Simulation summary

Formula	Symmetry	System	Functional	Remark	Volume [A^3/atom]	measured
TaWCo9Cu	R3m	-	HSE06 hybrid DFT	-	12.3	-
Nb4Mo8IrRh3	Cm	(001)-plane biaxial strain: -1.5%	SevenNet-0 (machine-learned potential)	-	15.9	-
CsHTe	P21/m	2 GPa	HSE06 hybrid DFT	-	31.4	-
wurtzite cadmium telluride	-	-	PET-MAD-S 1.6 (machine-learned potential)	-	35.2	CdTe (F-43m): volume 34.01 Å³/atom (diffraction)
TiPd	P4/mmm	-	r2SCAN meta-GGA	-	15.7	TiPd (Pm-3m): volume 16.08 Å³/atom (diffraction)
Ti3Co4Al	P4/mmm	-	MS0	-	12.9	-
IrCoAl2	P4/mmm	+2% biaxial strain in the (001) plane	PET-OMat-S (machine-learned potential)	-	13.0	-
VPd2Au	Cmcm	-	r2SCAN meta-GGA	not the ground state	15.3	-
PdAu2Sn4	R-3m	-	r2SCAN meta-GGA	-	23.0	-
Na2CN2 (disodium cyanamide)	C2/m	-	sX-LDA	-	12.1	-
Ti4TaGe5	P4/mmm	-	DFT (PBEsol)	-	15.6	-
Ag3TaSSe3	R3m	(11-20)-plane biaxial strain: -2%	PET-OMat-S (machine-learned potential)	-	29.5	-
Ca2Mg2SiGe	Cm	-	r2SCAN meta-GGA	-	22.9	-
Co4Ni3Pd	P-6m2	-	OFR2	-	11.0	-
Mg3Hg2STe4	R3m	-	WC	-	32.1	-
KCrOsO6	P312	-	r2SCAN meta-GGA	-	14.7	-